Calculated properties

With PET-OMat-S (machine-learned potential), we obtain for AlB2-type ZrB2 an elastic stiffness c44 of 250.6 GPa, a Voigt-Reuss-Hill Poisson ratio ν_VRH of 0.129, an aggregate compressional wave velocity VP of 9.297 km/s, an aggregate shear-wave velocity VS of 6.068 km/s and a θD from elastic constants of 910.2 K. Experiment gives it a C44 of 247.5 GPa (single crystal, 300 K), a Poisson's ratio of 0.15 (hexagonal) and a Debye temperature of 585 K.
With PET-OMat-S (machine-learned potential), we obtain for WMoB [P3m1] an elastic stiffness c44 of 123.3 GPa, a Voigt-Reuss-Hill Poisson ratio ν_VRH of 0.295, an aggregate compressional wave velocity VP of 5.865 km/s, an aggregate shear-wave velocity VS of 3.162 km/s and a θD from elastic constants of 447.1 K.